Simulation summary

| formula | symmetry | system | experiment | theory | remark | result |
|---|---|---|---|---|---|---|
| orthorhombic VZnHgGa | Pmma | - | - | HISS | - | D(E) averaged from about 0.4 eV below to about 0.4 eV above E_F 0.236 states/eV per atom |
| rhombohedral CdAlPS | R3m | - | - | B3LYP | - | calculated minimum direct band gap 3.007 eV |
| monoclinic BiSb3S3Te3 | Pm | - | - | HSE06+D3(BJ) | - | calculated band gap 0.4 eV |
| tetragonal Zn3BeN2O | P4/mmm | - | - | HSE | - | formation energy per atom -0.4 eV atom⁻¹ |
| hexagonal ZrNbSi2 | P-6m2 | at 5 GPa | - | r²SCAN | - | V/N 17 Å³/atom |
| orthorhombic Hf2Nb3MoN6 | Amm2 | -1% biaxial strain in the (001) plane | - | r²SCAN | - | V/N 11 Å³/atom |
| monoclinic Mo2Ni2Ge3Si | Pm | - | - | GGA-PBEsol | - | D(E) averaged from about 0.2 eV below to about 0.2 eV above E_F 0.610 states/eV per atom |
| rhombohedral SrBi2S4 | R-3m | - | - | LDA | - | elastic tensor component C13 40.35 GPa; elastic tensor component C33 70.46 GPa; elastic tensor component C44 44.28 GPa; ν_VRH 0.265 |
| monoclinic AgCuSe2 | P2_1/c | - | - | r²SCAN | - | R(589 nm) 49.48 %; refractive index n (λ = 589 nm) 1.729; extinction coefficient at 589 nm 2.499; refractive index n (λ = 193 nm) 1.643; extinction coefficient at 193 nm 1.799 |
| YbPt | Pm-3m | +2.4% biaxial strain in the (111) plane | - | HSE | - | calculated band gap 0.0 eV |
| Cs4Ca4AsPSb2 | Aem2 | at 4.5 GPa | - | r²SCAN | - | calculated minimum direct band gap 1.924 eV |
| orthorhombic Nb3VO8 | Pmmm | -2.4% uniaxial strain along [100] | - | r²SCAN | - | distance from niobium to the furthest atom in its first coordination sphere 2.066 Å; average transverse strain 0.784 % |
| A15 Zr3Au | Pm-3n | - | volume 20.64 Å³/atom (diffraction) | EAM (force field) | - | V/N 23 Å³/atom |
| monoclinic InAl2GaSb3As | Pm | +2% biaxial strain in the (001) plane, other dimensions held | - | r²SCAN | - | calculated band gap 0.0 eV |
| Hf5W4 | I4/mmm | - | - | PET-OMAD-S (machine-learned potential) | - | V/N 19 Å³/atom |
| trigonal ZrVS2Se2 | P-3m1 | +2% biaxial strain in the (0001) plane | - | rev-vdW-DF2 | - | cell parameter a 3.599 Å; cell length c 11.65 Å; mass per unit volume 4.628 g/cm3; mean nearest-neighbour (NN) spacing 2.549 Å; shortest Zr nearest-neighbour distance 2.557 Å; distance from zirconium to the furthest atom in its first coordination sphere 2.557 Å |
| triclinic C5H4N2O3Se2 | P-1 | at 1.5 GPa | - | revPBE0 | - | calculated band gap 3.7 eV |
| tetragonal FePb4S2Te3 | I4mm | - | - | HSE | - | largest on-site spin moment 3.568 μ_B |
| cubic Cu6SiO8 | Fm-3m | at 6 GPa | - | r²SCAN | - | D(E) averaged from about 0.4 eV below to about 0.4 eV above E_F 0.415 states/eV per atom |
| rhombohedral Ba3ZnO4 | R-3c | - | - | GGA-PBEsol | - | formation energy per atom -2.4 eV atom⁻¹ |
| tetragonal MnCu4S5 | I-4 | - | - | HSE | - | magnetic moment per atom 0.1 Bohr magnetons per atom |
| orthorhombic Sc2AgLi | Cmcm | on the lattice of Sc2AgZn | - | r²SCAN | - | D(E) averaged from about 0.2 eV below to about 0.2 eV above E_F 0.896 states/eV per atom |
| Sc2Rh4Ag2B | I4/mmm | - | - | GGA-PBEsol | - | lowest ω_opt(Γ) (< 0 if imaginary) 86.51 cm-1 |
| tetragonal Pb2SnSiAs4 | I-4 | - | - | PET-MAD-S 1.6 (machine-learned potential) | without LO-TO splitting | highest phonon wavenumber at q = 0 (without LO–TO splitting) 385 cm-1 |